DFT results

formula, space group, system, method, result, expt.
ZrCo6Ge6, #191, -, PBEsol, atomic volume 12.8 Å³/atom, volume = 13.32 Å³/atom (diffraction)
ordered Ge0.75Si0.25, #160, "+2.4% biaxial strain in (11-20), no Poisson relaxation", Tersoff (force field), strain energy per atom 15.10 meV atom⁻¹; average in-plane stress (tensile positive) 4.351 GPa, -